Computed values

Within PET-OMat-S (machine-learned potential), cadmium mercury zinc telluride (CdHgZn2Te4) in #38 is found to have a bulk elastic modulus of 38 GPa.

palladium selenide (Pd4Se) in #114 (-3% biaxial strain in the (001) plane) was studied in DFT (LDA), where its volume equals 14.8 Å^3/atom.

the Y-Sc-Pt-Pd compound Y2ScPt6Pd3 in #12 (+1.5% biaxial strain in the (010) plane) was studied in HISS, where its density of states within about 0.4 eV of the Fermi energy equals 0.381 states/eV per atom, its E(ε) − E(0) equals 7.639 meV atom⁻¹ and its mean in-plane stress σ_∥ (positive = tensile) equals 4.830 GPa.

Within DFT-PBEsol, zirconium cobalt arsenide (Zr2CoAs4) in #115 is found to have a C33 of 176.2 GPa, a C44 of 61.85 GPa, a ν_H of 0.334, an aggregate compressional wave velocity V_P of 5.176 km s⁻¹, a transverse elastic wave velocity in the polycrystal of 2.584 km s⁻¹ and a Debye characteristic temperature from elastic data of 332.6 K.

the W-Ir-Co compound W2IrCo in #123 was studied in DFT-r2SCAN, where its intrinsic resistivity at 300 K equals 10.6 micro-ohm cm.

Within HISS, diiron silicide in #164 is found to have a calculated energy gap of 0.00 eV.

K2VI3F in #71 was studied in DFT-r2SCAN, where its lowest optical phonon frequency at Γ (imaginary shown as negative) equals 35.49 cm-1.

cadmium oxide in #87 (+3.6% uniaxial strain along [100]) was studied in PET-OMAD-S (machine-learned potential), where its lowest optical phonon frequency at Γ (imaginary shown as negative) equals 39.34 cm-1.

Cd4S2SeTe in #12 was studied in DFT (LDA), where its volume equals 21.9 Å^3/atom.

platinum tin silicide (Pt5SnSi) in #123 was studied in WC, where its density of states within about 0.2 eV of the Fermi energy equals 0.158 states/eV per atom.

Within LDA (VWN), cubic perovskite strontium ferrate(IV) is found to have a magnetic moment of 0.69 μ_B/atom. Experimentally, SrFeO3 (Pm-3m) has a saturation moment per atom of 0.7 μB (in a saturating field, 4 K, pulsed-field magnetization along [111]).

Ag2CdSnSTe3 in #8 (-3% uniaxial strain along [010]) was studied in GW (G0W0 from r²SCAN), where its calculated minimum direct energy gap equals 0.559 eV.

lithium lutetium sulfide (LiLuS2) in #166 was studied in DFT-r2SCAN, where its lattice constant a equals 3.818 Å, its c equals 18.44 Å, its crystal density equals 5.267 g/cm^3, its mean nearest-neighbour distance equals 2.680 Å and its avg. distance from Li to its 6 NNs equals 2.701 Å. Experimentally, LiLuS2 (R-3m) has a = 3.813, c = 18.41 Å.

Within DFT-r2SCAN, GaIn2BP4 in #6 (remark: without LO-TO splitting) is found to have a highest phonon wavenumber at q = 0 (without LO–TO splitting) of 654 cm-1.

strontium silver selenide (SrAg2Se2) in #164 was studied in DFT-r2SCAN, where its formation enthalpy equals -1.03 eV per atom.

Within DFT-PBEsol, the Hf-Zr compound Hf4Zr in #87 (on the lattice of Sc4Zr) is found to have an intrinsic resistivity at 300 K of 53.3 micro-ohm cm.

Within r²SCAN+rVV10, silver calcium tin selenide (Ag2CaSnSe4) in #121 is found to have a volume of 28.7 Å^3/atom.

NaTlS in P4/nmm was studied in DFT (LDA), where its formation enthalpy equals -0.69 eV per atom.

Within vdW-DF2, the Ta-Pd-Pt compound Ta4Pd3Pt3 in #65 is found to have a volume of 17.7 Å^3/atom.

the Fe-Co-In compound FeCo2In4 in #139 was studied in DFT-r2SCAN (remark: doubtful; without LO-TO splitting), where its highest phonon wavenumber at q = 0 (without LO–TO splitting) equals 243 cm-1.

Sr6STeSe4 in #12 was studied in PET-MAD-S 1.6 (machine-learned potential), where its formation enthalpy equals -2.35 eV per atom.

the Y-Rh-Pt compound YRhPt in #74 was studied in DFT-PBEsol, where its intrinsic resistivity at 300 K equals 36.7 micro-ohm cm.

strontium gold oxide (Sr2AuO4) in #139 was studied in MACE-MPA-0 (machine-learned potential), where its lowest optical phonon frequency at Γ (imaginary shown as negative) equals 55.48 cm-1.

Within MS-PBEl, Si2SnGe in #9 (-1% uniaxial strain along [001]) is found to have an E(ε) − E(0) of 1.115 meV atom⁻¹ and a σ (uniaxial, tension positive) of -1.377 GPa.

Heusler HfPd2Al in #225 was studied in DFT (LDA), where its density of states within about 0.4 eV of the Fermi energy equals 0.551 states/eV per atom.

magnesium cadmium zinc sulfide (MgCdZn3S5) in #160 was studied in DFT-PBEsol, where its effective mass of electrons equals 0.18 m_e.

Within DFT-PBEsol, Y2AuCuGe2 in P3m1 (remark: doubtful) is found to have a Drude plasma frequency for light polarized along c of 1.045 eV and a ρλ along the c-axis of 161.2 10⁻¹⁶ Ω m².

Ba4SbTe2Br in #139 was studied in DD-r²SCANH, where its calculated energy gap equals 1.67 eV.

Within DFT-HSE06, TiPtNiZn in I-4m2 is found to have a density of states within about 0.2 eV of the Fermi energy of 0.099 states/eV per atom.

Within DFT-HSE06, tungsten digermanide in #139 (-2% biaxial strain in the (001) plane) is found to have a volume of 14.5 Å^3/atom.

Within r²SCAN+D3(BJ), the Ti-Au compound TiAu2 in #139 (-2.4% biaxial strain in the (100) plane) is found to have a magnetic moment of 0.16 μ_B/atom.

Within DFT-PBEsol, CdTi2Mo in P4/mmm (on the lattice of MgTi2Mo) is found to have a 300 K lattice-scattering resistivity in the basal plane of 45.92 micro-ohm cm, a c-axis resistivity due to electron-phonon scattering at 300 K of 41.61 micro-ohm cm, a dimensionless electron–phonon coupling λ_el-ph of 0.771 and a mean free path of electrons at 300 K of 2.826 nm.